Calculated properties

1. GeO₈SnZr₂ (P4̄m2): MACE-MPA-0 (machine-learned potential) (remark: without LO-TO splitting) highest Γ-point phonon frequency 690 cm⁻¹
2. Nb₂O₈TiW (Pm): MACE-MPA-0 (machine-learned potential) (remark: without LO-TO splitting) highest Γ-point phonon frequency 550 cm⁻¹
3. BiGe₂LiO₆ (P4/mmm), pressurized to 6 GPa: PET-OMat-S (machine-learned potential) (remark: without LO-TO splitting) highest Γ-point phonon frequency 864 cm⁻¹
4. SeSn₄Te₃ (P4/mmm), (001) biaxial strain, ε∥ = -4.5%, ε⊥ = 0: GGA-PBEsol (remark: without LO-TO splitting) highest Γ-point phonon frequency 138 cm⁻¹
5. layered hexagonal NSc: GGA-PBEsol (remark: without LO-TO splitting) highest Γ-point phonon frequency 502 cm⁻¹ [experiment: NSc (Fm-3m): highest zone-centre phonon = 340.7 cm⁻¹ (film, spectroscopic ellipsometry)]
6. Hf3NbO8 (P-4m2): GGA-PBE (remark: without LO-TO splitting) highest Γ-point phonon frequency 661 cm⁻¹
7. GeSi (Pmm2), -1.5% biaxial strain parallel to (001): GFN1-xTB (tight binding) (remark: without LO-TO splitting) highest Γ-point phonon frequency 439 cm⁻¹ [experiment: Si0.5Ge0.5 (diamond-type random alloy, Fd-3m): highest zone-centre phonon = 490 cm⁻¹ (film, 300 K, Raman scattering)]
8. Na₂O₂Pb (C2/c): GGA-PBE (remark: without LO-TO splitting) highest Γ-point phonon frequency 472 cm⁻¹
9. MgCoO2 (R3m): PET-OMat-S (machine-learned potential) (remark: not the ground state; without LO-TO splitting) highest Γ-point phonon frequency 600 cm⁻¹
10. Al₂AsP (P3m1): GGA-PBEsol (remark: without LO-TO splitting) highest Γ-point phonon frequency 412 cm⁻¹
11. CuTl5Se8 (P-42m): LDA (remark: without LO-TO splitting) highest Γ-point phonon frequency 202 cm⁻¹
12. Cs₂F₆MoNa (Fm3̄m), -1.2% biaxial strain parallel to (111): GGA-PBE (remark: without LO-TO splitting) highest Γ-point phonon frequency 486 cm⁻¹
13. Pt₂S₂SeTe (P3m1): r²SCAN+rVV10 (remark: without LO-TO splitting) highest Γ-point phonon frequency 278 cm⁻¹
14. AlRu₂W (P4/mmm): SevenNet-l3i5 (machine-learned potential) (remark: doubtful: it relaxed to a cell whose proportions differ from the given one's by over 8%; without LO-TO splitting) highest Γ-point phonon frequency 256 cm⁻¹
15. GaN₃Sc₂ (Immm), +3.6% [100] uniaxial strain, lateral dimensions fixed: GGA-PBEsol (remark: without LO-TO splitting) highest Γ-point phonon frequency 556 cm⁻¹
16. AlGa₂InSe₆ (Cm): MACE-MPA-0+D3(BJ) (machine-learned potential) (remark: doubtful: it relaxed to a cell whose proportions differ from the given one's by over 8%; without LO-TO splitting) highest Γ-point phonon frequency 274 cm⁻¹
17. InSe (I4/mcm), on the lattice of InTe: GGA-PBEsol (remark: without LO-TO splitting) highest Γ-point phonon frequency 215 cm⁻¹ [experiment: unstrained InSe (gamma (layered), R3m): highest zone-centre phonon = 227 cm⁻¹ (Raman)]
18. LaGe2 (P6/mmm): LDA (remark: without LO-TO splitting) highest Γ-point phonon frequency 191 cm⁻¹
19. AlN₄Ti₃ (C2/m): MACE-MPA-0 (machine-learned potential) (remark: without LO-TO splitting) highest Γ-point phonon frequency 646 cm⁻¹
20. LaLuO₃ (R3̄c): SevenNet-l3i5+D3(BJ) (machine-learned potential) (remark: without LO-TO splitting) highest Γ-point phonon frequency 659 cm⁻¹
21. MoSi2-type CuHf₂ (I4/mmm), (001) biaxial strain, ε∥ = +1.6%, ε⊥ = 0: SevenNet-l3i5 (machine-learned potential) (remark: without LO-TO splitting) highest Γ-point phonon frequency 145 cm⁻¹
22. cuprite Cu₂O, +2.4% biaxial strain parallel to (110): MACE-MPA-0 (machine-learned potential) (remark: without LO-TO splitting) highest Γ-point phonon frequency 592 cm⁻¹ [experiment: unstrained Cu2O (cuprite, Pn-3m): highest zone-centre phonon = 605 cm⁻¹ (single crystal, infrared reflectance with Kramers-Kronig transformation)]
23. AlAsBN (R3m), -1.5% biaxial strain parallel to (0001): CHGNet 0.3.0 (machine-learned potential) (remark: without LO-TO splitting) highest Γ-point phonon frequency 602 cm⁻¹
24. Hg2SSe (Cm): GGA-PBEsol (remark: without LO-TO splitting) highest Γ-point phonon frequency 258 cm⁻¹
25. NbPS₄ (I4̄), -1% biaxial strain parallel to (001): SevenNet-l3i5 (machine-learned potential) (remark: without LO-TO splitting) highest Γ-point phonon frequency 394 cm⁻¹
26. BiMg₃Sb (P3m1): GGA-PBEsol (remark: without LO-TO splitting) highest Γ-point phonon frequency 240 cm⁻¹
27. GeSiTi₂ (C2/m): PET-OMAD-S (machine-learned potential) (remark: without LO-TO splitting) highest Γ-point phonon frequency 350 cm⁻¹
28. SrPbTi2O6 (Pmm2): MACE-MPA-0 (machine-learned potential) (remark: without LO-TO splitting) highest Γ-point phonon frequency 744 cm⁻¹
29. orthorhombic ZnSb (Pbca), -2% uniaxial strain along [100]: r²SCAN (remark: without LO-TO splitting) highest Γ-point phonon frequency 197 cm⁻¹ [experiment: unstrained ZnSb (orthorhombic, Pbca): highest zone-centre phonon = 195 cm⁻¹ (single crystal, infrared reflectivity)]
30. HfO₄Si (I4₁/amd), [100], [001] shear strain component = +2.25%: r²SCAN (remark: without LO-TO splitting) highest Γ-point phonon frequency 1028 cm⁻¹ [experiment: unstrained HfO4Si (I41/amd): highest zone-centre phonon = 1022 cm⁻¹ (powder, Raman spectroscopy)]
31. trigonal Se (P3₂21), -4.5% [11̄00] uniaxial strain, lateral dimensions fixed: PET-OMAD-S+D3(BJ) (machine-learned potential) (remark: without LO-TO splitting) highest Γ-point phonon frequency 222 cm⁻¹ [experiment: unstrained Se (trigonal, P3121): highest zone-centre phonon = 237 cm⁻¹ (A1 Raman)]
32. Ca₂F₈SnSr (P4mm): PET-MAD-S 1.6+D3(BJ) (machine-learned potential) (remark: without LO-TO splitting) highest Γ-point phonon frequency 515 cm⁻¹